Simulation summary

Experiment gives InN (wurtzite, P63mc) a formation enthalpy of -21 kJ/mol (298 K).
Task: estimate the DFT-r2SCAN result for B1 indium(III) nitride.
Answer: energy of formation 0.07 eV/atom

Q: What does DFT-r2SCAN give for Ga_Ge in ordered Si0.875Ge0.125 in R3 (on 1 of 4 sublattice sites)?
A: The density of states within about 0.4 eV of the Fermi level is 0.106 states/eV per atom.

Q: What does DFT-PBEsol give for the (11-20) surface of MgNiO2 in R-3m (7.4 Å film) (remark: doubtful)?
A: The calculated band gap is 0.00 eV.

Task: estimate the DFT-r2SCAN result for the (11-20) surface of MgReN2 in P63/mmc (7.2 Å film).
Answer: work function 4.33 eV

Task: estimate the DFT-PBEsol result for Ge substituting for P in VPO5 in C2/m (1 in 4) (remark: doubtful: the moment doesn't fit the electron count, so bands are partly filled on this k-mesh).
Answer: net spin moment of the cell 0.536 μB and largest spin moment on one atom 0.061 μB

Task: estimate the r2SCAN+rVV10 result for a freestanding sheet of beta-zirconium nitride chloride (1 layer thick).
Answer: hole mass (harmonic mean over directions) 2.304 m_e

Q: What does SCAN give for ordered GaTe0.5S0.5 in R3m (remark: doubtful: it includes the strain energy of another functional's geometry)?
A: The energy of formation is -0.49 eV/atom.

Q: What does PET-OMAD-S (machine-learned potential) give for Ru3Rh in Cmcm?
A: The bulk modulus is 317 GPa.

Experimentally, bulk Na3PS4 (P-421c) has a band gap of 4.05 eV (powder, UV-vis diffuse reflectance).
Q: What does HSE06@PBE give for the (001) facet of cubic sodium thiophosphate (17.3 Å thick layer)?
A: The calculated smallest direct gap is 3.452 eV.

Q: What does DFT (LDA) give for V_W^{0} in ordered W0.5Mo0.5O2 in P-6m2 (relative to the pure elements, supercell of 24 atoms) (remark: doubtful: it includes the strain energy of another functional's geometry)?
A: The defect formation energy is 5.90 eV.

Q: What does DFT-PBEsol give for V_Hf^{0} in ordered Hf0.5Zr0.5O2 in P-4m2 (supercell size: 24 atoms)?
A: The mean outward shift of the defect site's first shell of neighbours is 0.063 Å and the largest shift of a host atom is 0.260 Å.

Q: What does DFT-PBEsol give for the (11-20) facet of niobium subcarbide (Nb2C) in P-3m1 (7.8 Å thick layer)?
A: The mean distance to the nearest neighbour is 2.107 Å, the distance between the film's outermost nuclei is 6.045 Å and the shortest distance between two atoms is 2.073 Å.

Q: What does vdW-DF-cx give for a freestanding sheet of indium monotelluride (InTe) in R3m (2 monolayers) (remark: doubtful)?
A: The electron affinity is 4.03 eV.

Task: estimate the DFT-r2SCAN result for the (110) facet of Ni2Au3Al3 in P4mm (9.2 Å thick layer) (remark: doubtful).
Answer: density of states within about 0.2 eV of the Fermi level 0.410 states/eV per atom

Q: What does DFT-r2SCAN give for Y4Sc2In2SN7 in Cm (dopants close together) (remark: doubtful)?
A: The interaction energy of the pair (negative for attraction) is -0.604 eV.

Q: What does AM05 give for Li_i^{0} in BiFe2AlO6 in R3 (supercell size: 40 atoms)?
A: The net spin moment of the cell is 1 μB and the largest spin moment on one atom is 3.691 μB.

Task: estimate the DFT-PBE result for Ru2O3 in C2/c.
Answer: energy of formation -0.74 eV/atom

Q: What does DFT-PBE give for the (11-20) surface of TaMoCN in P-6m2 (7.2 Å film)?
A: The density of states within about 0.2 eV of the Fermi level is 0.357 states/eV per atom.

Q: What does DFT-PBE give for the (100) facet of ordered Ga0.6Al0.4P0.4As0.6 in Imm2 (6.0 Å thick layer)?
A: The surface energy is 0.73 J/m2.

Measurements on SiO2 (phase not stated) find a band gap of 9.0 eV (indirect).
Task: estimate the HSE06@PBE result for silicon dioxide (SiO2) in C2.
Answer: calculated widest gap near the Fermi level 7.535 eV and calculated gap between filled and empty levels 7.535 eV

Task: estimate the DFT-PBEsol result for a freestanding sheet of Cr4S3OBr4.
Answer: largest spin moment on one atom 2.776 μB and energy of mixing from CrSBr and CrOBr as such sheets 70.33 meV/atom

Task: estimate the LAK result for a film with its surfaces parallel to the (001) planes of scandium mononitride (ScN) (approximately 11 Å thick, with Al on the outermost Sc sites).
Answer: ionization energy 5.53 eV

Measurements on MnSi (P213) find an ordered moment of 0.4 μB (B20, for Mn, approximate, low-temperature helical phase).
Task: estimate the DFT-PBE result for B20 manganese monosilicide.
Answer: density of states within about 0.2 eV of the Fermi level 0.618 states/eV per atom, spin polarisation near the Fermi level -49.70 % and largest spin moment on one atom 1.011 μB

Q: What does PBE+D3(BJ) give for a freestanding sheet of ordered NbW0.5Mo0.5S4 in Cm (2 monolayers)?
A: The mean distance to the nearest neighbour is 2.418 Å, the height between the outermost atoms is 9.051 Å and the mean spacing of the layers is 5.896 Å.

Task: estimate the DFT-PBEsol result for H_i^{0} in NaAg2 in Fd-3m (supercell size: 24 atoms).
Answer: density of states within about 0.4 eV of the Fermi level 0.264 states/eV per atom

Experimentally, bulk In (phase not stated) has a band gap of 0 eV (a metal, no gap).
Task: estimate the DFT-PBEsol result for the (001) surface of In in Im-3m (5.6 Å film).
Answer: calculated band gap 0.00 eV

Q: What does DFT-r2SCAN give for the (001) facet of Li2HOI in Pnma (13.2 Å thick layer) (remark: doubtful: it includes the strain energy of another functional's geometry)?
A: The surface energy is 0.23 J/m2.

Task: estimate the LDA+SOC result for the (111) facet of actinium dihydride (AcH2) in Fm-3m (13.5 Å thick layer).
Answer: density of states within about 0.2 eV of the Fermi level 0.336 states/eV per atom

Q: What does DFT-PBEsol give for I_Te (site 3 of 3) in a sheet of ordered HfTe1.5S1.5 (+1% in-plane biaxial strain, 1 in 12 substituted)?
A: The lattice constant a is 3.713 Å, the lattice constant b is 5.962 Å, the height between the outermost atoms is 6.506 Å, the mean distance from the doped site to its 4 nearest neighbours is 3.040 Å and the change in area per atom is 0.000 %.

Task: estimate the DFT-PBE result for a sheet of In5GaSe6 (remark: doubtful).
Answer: electron affinity 4.53 eV

Q: What does DFT-r2SCAN give for the (11-20) facet of ordered Si0.5Ge0.25Sn0.25 in P3m1 (6.1-Å-thick slab passivated with hydrogen)?
A: The ionization energy is 5.24 eV.

Q: What does PBE+D3(BJ) give for a freestanding sheet of LiBiCl4 in C2/m (3 monolayers)?
A: The electron affinity is 4.59 eV.